Simulation summary

crystal, symmetry, system, method, remark, result, measured
CsInO2 (10-11), #166, another cut, r²SCAN, may be polar, surface energy 0.76 J/m², -
MgPdAu2, #123, -, r²SCAN, -, ρ_calc 13.33 g/cm^3; signed distance to the hull of all other phases (positive above) -30 meV per atom; cohesive energy of the solid 3.68 eV/atom; DOS(E_F) 0.19 per eV per atom, -
Zn2AuAlTe4, I-42m, (101) surface, r²SCAN, -, surface energy 0.30 J/m², -
LiAuO2, P42/mmc, (203) surface, r²SCAN, may be polar, surface energy 1.34 J/m², -
TlScO2, R-3m, -, r²SCAN, -, shear modulus μ 49 GPa; Young's modulus 128 GPa, -
MgZrO3, R-3, -, G0W0 from r²SCAN (with r²SCAN's spin-orbit coupling added), -, "calculated minimum direct band gap (G0W0+SOC) 7.04 eV; calculated ΔE_g (direct minus fundamental, SOC-corrected G0W0) 0.02 eV", -
Tb4O4(O2)Cl2, R-3m, -, HSE, 4f moments left out, magnetization M 0.00 μ_B/atom, -
SrTa2O6 (010), #60, against: SiC, "HSE06, as a correction to r²SCAN", about 0.6 eV less on a face of like energy, HSE06 ionization potential 8.58 eV; E_vac − E_C (HSE06) 2.52 eV, -
Ta3VOs4Ir4Zn4, #215, -, r²SCAN, -, ρ_calc 17.10 g/cm^3; signed distance to the hull of all other phases (positive above) 18 meV per atom; cohesive energy of the solid 6.39 eV/atom; DOS(E_F) 0.06 per eV per atom, -
CdScHf2N2, #194, -, DFT-LDA, -, ΔH_f -1.53 eV/atom, -
MgScReN4, P4122, -, HSE, -, calculated band-gap energy 2.71 eV, -
c-BP, -, -, HSE06 with spin-orbit coupling, -, calculated band-gap energy 1.94 eV, band gap 2.0 eV (298 K)
Hf10Ga7, P-31m, (10-10) surface, r²SCAN, -, E_vac − E_F 4.63 eV, -
InOF, Pmmn, -, optB86b-vdW, -, magnetization M 0.00 μ_B/atom, -
CePt2O4, #88, -, r²SCAN+U, -, ΔH_f -1.90 eV/atom, -
AgTaS3, Cmcm, -, r²SCAN+rVV10, -, K_0 98 GPa, -
BiNb2S4, #44, -, r²SCAN+rVV10, -, ΔH_f -1.06 eV/atom, -
TlBaCaY(C2O4)4·8H2O, #82, -, r²SCAN+rVV10, -, volume 11.2 Å3/atom, -
Sc35GeN32, #156, -, r²SCAN, -, ΔH_f -2.08 eV/atom, -
InGa3O6, #2, -, r²SCANh, -, calculated lowest direct bandgap 3.57 eV; calculated fundamental gap including spin–orbit effects 3.56 eV; ρ_calc 6.17 g/cm^3; signed distance to the hull of all other phases (positive above) 20 meV per atom, "(In0.25Ga0.75)2O3 (alloy): band gap 4.55 eV (film); In0.5Ga1.5O3 (alloy, monoclinic beta-Ga2O3 type (dominant), C2/m): band gap 4.55 eV (film)"
NiGaSn, #166, -, r²SCAN, -, r2SCAN full-QHA average linear CTE at room temperature 16.9 ppm/°C; percentage of the positive CTE contribution offset by negative-Grüneisen modes at room temperature (r2SCAN) 0.00 %, -
YZrRh2, #225, -, r²SCAN, -, ρ_calc 8.56 g/cm^3; signed distance to the hull of all other phases (positive above) 69 meV per atom; cohesive energy of the solid 5.98 eV/atom; DOS(E_F) 0.76 per eV per atom, -
malayaite (CaSnSiO5), -, -, HSE, -, calculated lowest direct bandgap 5.51 eV, -
ZrO(OH)2, P21/c, -, r²SCAN, -, magnetization M 0.00 μ_B/atom, -
CrTa16Mo7O48, #2, -, r²SCAN+U, -, ΔH_f -2.75 eV/atom, -
Sr4NiPd3B4N4, #49, -, r²SCAN, -, ΔH_f -0.95 eV/atom, -
FeB-type TiSi, Pnma, (001) surface, r²SCAN, -, surface energy 2.00 J/m², -
TlV3O8, Cmcm, -, r²SCAN, -, magnetization M 0.00 μ_B/atom, -
ZnIn2SnAs4, #121, -, "the study of doping limits (r²SCAN, against HSE06's band edges)", -, p-type dopability limit above the valence band edge 0.07 eV; n-type doping limit below the CBM -0.43 eV, -
Ta2Te3, #12, -, rev-vdW-DF2, -, calculated band-gap energy 0.00 eV, -
MnFe2Co3, P-3m1, -, r²SCAN, -, ρ_calc 8.27 g/cm^3; signed distance to the hull of all other phases (positive above) 0 meV per atom; cohesive energy of the solid 4.68 eV/atom; DOS(E_F) 0.15 per eV per atom, -
Ti19Ge4N16, R-3m, -, r²SCAN, -, ρ_calc 5.67 g/cm^3; signed distance to the hull of all other phases (positive above) 23 meV per atom; cohesive energy of the solid 6.32 eV/atom; DOS(E_F) 0.45 per eV per atom, -